DFT results

compound, symmetry, case, functional, result, measured
Ca2PbSnO6, C2/m, -, SevenNet-0+D3(BJ) (machine-learned potential), volume 13.5 Å³ per atom, -
HfZrGe4Si2O16, C2/m, -, PBE0@PBE, computed band gap 4.41 eV, -
rhombohedral B2NP, "R3m, rhombohedral", "(11-20) surface plane, d_slab = 8.7 Å", HSE06, computed smallest direct gap 1.930 eV, -
fcc Li, -, "(1 1 0) surface plane, d_slab = 9.2 Å", PBEsol, work function 3.08 eV, Li (Im-3m): work function 2.93 eV